Simulation summary

formula	symmetry	system	method	volume [Å³/atom]	measured
RhAl	P3m1, No. 156	-	MACE-MPA-0 (machine-learned potential)	14.6	-
OsCoSb4	P2/m, No. 10	ε_biax = -1% in the (001) plane	LDA	19.8	-
GeSi2O6	C2	-	SevenNet-l3i5 (machine-learned potential)	13.7	-
Mg3SbBi	P3m1, No. 156	ε_biax = +1.6% in the (0001) plane	r2SCAN	27.7	-
KLaNBr	R3m, No. 160	-	PET-OMat-S+D3(BJ) (machine-learned potential)	24.9	-
HgSiO3	C2/m	at 6 GPa	MACE-MPA-0 (machine-learned potential)	11.4	-
ordered ZrGe0.5Si0.5S	P-4m2, No. 115	ε_biax = -1.6% in the (001) plane	LAK	17.6	-
PbHgZnS3	P3m1, No. 156	-	PBEsol	25.6	-
LiAg3O2	Ibam, No. 72	-	SevenNet-l3i5+D3(BJ) (machine-learned potential)	14.0	volume = 14.10 Å³/atom (diffraction)
B3Al2Sb5	I-4m2, No. 119	ε_biax = +0.5% in the (001) plane	PBE	23.0	-
NiWO4	Cmmm, No. 65	antiferromagnetic order between adjacent (110) planes	optB88-vdW	10.7	NiWO4 (P2/c): volume = 10.65 Å³/atom (diffraction)
zinc-blende GaP	-	ε_biax = +2.4% in the (001) plane	PBE+D3	21.4	unstrained GaP (F-43m): volume = 20.24 Å³/atom (diffraction)
NaKNiF4	I4mm	+2.4% biaxial strain in the (001) plane	PBEsol	14.3	-
Si	Ia-3	-	Tersoff (force field)	18.3	volume = 18.26 Å³/atom (diffraction)
Sc2InN3	I4/mmm, No. 139	-	LDA	11.4	-
15R-SiC	R3m	-0.75% biaxial strain in the (0001) plane	GFN1-xTB (tight binding)	11.2	unstrained SiC (P3m1): volume = 10.35 Å³/atom (diffraction)
ordered CdSe0.25Te0.75	R3m, No. 160	ε_biax = +3% in the (10-10) plane	optB88-vdW	36.1	-
Ti5NbN6	C2/m, No. 12	-	GFN1-xTB (tight binding)	8.6	-
Cs2SnPbCl3Br3	Pm, No. 6	at p = 3 GPa	PBE+D3(BJ)	32.4	-
ordered In0.6Ga0.4P0.4As0.6	R3m, No. 160	at p = 2 GPa	rev-vdW-DF2	25.2	-
HfSnS2Se2	P3m1, No. 156	at p = 4 GPa	MACE-MPA-0+D3(BJ) (machine-learned potential)	21.5	-
ordered Sn0.25Ge0.25Si0.5O2	C2, No. 5	ε_biax = -2% in the (010) plane	rigid-ion Morse (force field)	18.6	-
bcc Fe	Im-3m	+2.25% uniaxial strain along [110]	PBEsol	11.1	unstrained Fe (Im-3m): volume = 11.76 Å³/atom (298 K, diffraction)
FeNiO2	C2/m, No. 12	under uniaxial strain of -1% in the [010] direction	PBEsol	9.0	-
BiSb	R3m, No. 160	-	TPSS	33.6	-
Ta2Al3C4	P6_3/mmc, No. 194	-	PBEsol	11.1	-
CuSbBr4	P2/m, No. 10	at p = 4 GPa	SevenNet-l3i5 (machine-learned potential)	26.3	-
NbW3S7Se	Pm, No. 6	under uniaxial strain of +1% in the [100] direction	GFN1-xTB (tight binding)	17.1	-
B20 NiSi	P2_13, No. 198	-	SevenNet-0 (machine-learned potential)	11.5	NiSi (Pnma): volume = 12.15 Å³/atom (diffraction)
CrTiPSb	P3m1	at 2 GPa	PBEsol	16.7	-
B1 BaSe	-	-	PBE+D3	36.9	volume = 35.94 Å³/atom (diffraction)
ordered Cd0.5Hg0.5Se0.5Te0.5	P3m1, No. 156	-	Stillinger-Weber (force field)	30.7	-